Simulation summary

- Pb3 S2 Te3 Zn2 (Imm2): r2SCAN average volume per atom 34.0 Å^3/atom
- Cd1 I4 Ti2 (C2/m), (001) biaxial strain, ε = +0.8%: r2SCAN average volume per atom 36.1 Å^3/atom
- V2Rh2GaAl (P-6m2): PBEsol average volume per atom 13.4 Å^3/atom
- Bi2 Ga1 S6 Sb1 (R3m), at 6 GPa: HSE06+D3(BJ) average volume per atom 20.4 Å^3/atom
- Mn3 Pd1 Pt2 (P3m1), non-spin-polarized: HSE06 average volume per atom 13.2 Å^3/atom
- C13H6F4O4Te (P212121): vdW-DF3-opt1 average volume per atom 10.9 Å^3/atom
- Fe1 Sn2 (I4/mcm), (001) biaxial strain, ε = -2.4%: PET-OMat-S (machine-learned potential) average volume per atom 18.5 Å^3/atom [expt.: unstrained Fe1 Sn2 (I4/mcm): volume 18.97 Å³/atom (diffraction)]
- Al1 Ga1 In2 Se4 (P1): PBEsol average volume per atom 25.8 Å^3/atom
- Al1 C2 Cr2 Ti1 (P63/mmc): HSE06 (remark: doubtful) average volume per atom 11.5 Å^3/atom
- HgTe (F-43m): TM average volume per atom 34.8 Å^3/atom [expt.: volume 34.01 Å³/atom (diffraction)]
- BaZnCdGa2 (Imm2): PET-OMAD-S (machine-learned potential) average volume per atom 22.7 Å^3/atom
- Fe1 Nb2 O9 Sr3 (P-3m1): PET-OMat-S (machine-learned potential) average volume per atom 13.2 Å^3/atom